Computed values

PET-MAD-S 1.6 (machine-learned potential) predicts that ordered In0.5Ga0.25Al0.25Sb [P3m1, No. 156] (+2.4% biaxial strain parallel to (0001), zero out-of-plane strain) has an energy relative to the unstrained structure of 12.49 meV atom⁻¹ and an average in-plane stress (tensile positive) of 2.475 GPa.

GFN1-xTB (tight binding) predicts that indium nitride [F-43m, No. 216] (+3% strain applied along the [110] axis) (remark: without LO-TO splitting) has a highest-frequency Γ mode without LO–TO splitting of 422 1/cm. As measured, InN (F-43m) has a highest zone-centre phonon of 457 cm⁻¹ (film, Raman scattering).

DFT (PBEsol) predicts that ordered Cd0.5Hg0.5S [P-4m2, No. 115] (-1% strain applied along the [110] axis) has a volume of 25.1 A^3/atom.

DFT-LDA gives ordered WTaGe1.5Si2.5 [Pm, No. 6] a DOS within ~0.4 eV of EF of 0.254 states/eV per atom.

DFT (PBE) gives silver cadmium nickel selenide (Ag3CdNiSe4) [P-43m, No. 215] (+0.5% strain applied along the [001] axis) a magnetic moment per atom of 0.12 μB per atom.

PBEsol0 predicts that CO2 [P3121] (at 5 GPa) has a calculated smallest direct gap of 9.303 eV.

DFT (PBEsol) predicts that WMo3 [P2/m] has a minimum first-shell coordination distance d_min of Mo of 2.709 Å and a longest Mo–neighbour distance in the first coordination sphere of 2.717 Å.

MACE-MPA-0 (machine-learned potential) gives InAgTi2O6 [I-42m] a volume of 11.4 A^3/atom.

DFT (PBE) predicts that D022 tantalum trialuminide has an incompressibility of 132 GPa.

SCAN gives C1 N1 Nb2 [P4/mmm, No. 123] a calculated band-gap energy of 0.00 eV.

DFT (PBEsol) gives cubic perovskite SZO a calculated band-gap energy of 3.31 eV.

DFT (PBE) gives Ti3NiSi4 [Pmm2] (at 16 GPa) a lattice parameter a of 3.692 Å, a b of 7.346 Å, a unit-cell edge length c of 3.692 Å, a calculated density of 5.217 g/cm^3 and a ⟨dNN⟩ of 2.571 Å.